Computed values

Within HSE06, ICl3 (iodine(III) chloride) in P-1 is found to have a theoretical E_g^dir of 2.65 eV, a theoretical band gap with SOC of 2.57 eV and a theoretical SOC-corrected minimum direct gap of 2.62 eV.

Within HSE06, BaTbNpO6 in P-31c (remark: 4f levels left out) is found to have a theoretical E_g^dir of 3.23 eV, a theoretical band gap with SOC of 2.85 eV and a theoretical SOC-corrected minimum direct gap of 2.88 eV.

AgF6HgLi2 in P1 was studied in r2SCAN, where its theoretical E_g^dir equals 1.28 eV and its theoretical band gap with SOC equals 1.11 eV.

Within HSE06, Cl4KOOs in C2/m is found to have a theoretical E_g^dir of 1.54 eV.

Within HSE06, Ca2O12RaY6 in P-6 is found to have a theoretical E_g^dir of 4.67 eV, a theoretical band gap with SOC of 4.68 eV and a theoretical SOC-corrected minimum direct gap of 4.68 eV.

Ca3O7Ti2 in Imm2 was studied in HSE06, where its theoretical E_g^dir equals 4.22 eV and its theoretical band gap with SOC equals 3.73 eV. Measurements on Ca3O7Ti2 (Cmc21) find a band gap of 3.94 eV (single crystal, 300 K, optical absorption).

Ca3Ni2O12V3 in I-42d was studied in HSE06, where its theoretical E_g^dir equals 1.99 eV.

AgAmCl6Cs2 in Fm-3m was studied in HSE06, where its theoretical E_g^dir equals 2.47 eV.

Al2CrS4 in I-4 was studied in HSE06, where its theoretical E_g^dir equals 2.54 eV.

Within HSE06, BeCl4Rb2 in P21/m is found to have a theoretical E_g^dir of 6.87 eV and a theoretical band gap with SOC of 6.85 eV.

Ge2P2Sr in R-3m was studied in HSE06, where its theoretical E_g^dir equals 0.20 eV, its theoretical band gap with SOC equals 0.05 eV and its theoretical SOC-corrected minimum direct gap equals 0.19 eV.

BaAgInF6 in P312 was studied in HSE06, where its theoretical E_g^dir equals 4.44 eV and its theoretical band gap with SOC equals 4.32 eV.

C12H12N4 in P21/c was studied in HSE06, where its theoretical E_g^dir equals 3.75 eV and its theoretical band gap with SOC equals 3.75 eV.

Within HSE06, SiH3I in P21/c is found to have a theoretical E_g^dir of 5.27 eV, a theoretical band gap with SOC of 4.86 eV and a theoretical SOC-corrected minimum direct gap of 5.06 eV.

Mg2MoN4Zn in I-42m was studied in HSE06, where its theoretical E_g^dir equals 3.21 eV and its theoretical band gap with SOC equals 2.75 eV.

Within HSE06, La2TiO5 in Pnma is found to have a theoretical E_g^dir of 5.26 eV and a theoretical band gap with SOC of 5.12 eV.

Within r2SCAN, Ba2MnN3 in Cmce is found to have a theoretical E_g^dir of 0.46 eV.

Within HSE06, Y2O2(CO3) (yttrium dioxycarbonate) in Ama2 is found to have a theoretical E_g^dir of 6.17 eV and a theoretical band gap with SOC of 6.17 eV.

Within r²SCAN+rVV10, B2Cl8CsTl in R-3 is found to have a theoretical E_g^dir of 5.22 eV and a theoretical band gap with SOC of 4.61 eV.

ScVPt2Sn2 in Pmn21 was studied in r2SCAN, where its theoretical E_g^dir equals 0.38 eV and its theoretical band gap with SOC equals 0.33 eV.

Within r²SCAN+U, FePO4·2H2O in P21/c is found to have a theoretical E_g^dir of 2.94 eV.

Cl8Cs2Zr in C2/m was studied in HSE06, where its theoretical E_g^dir equals 4.14 eV and its theoretical band gap with SOC equals 4.11 eV.

K2NpO6 in C2/m was studied in HSE06, where its theoretical E_g^dir equals 2.57 eV and its theoretical band gap with SOC equals 2.46 eV.

Within HSE06, BiCa2IrO6 in P21/c is found to have a theoretical E_g^dir of 0.70 eV.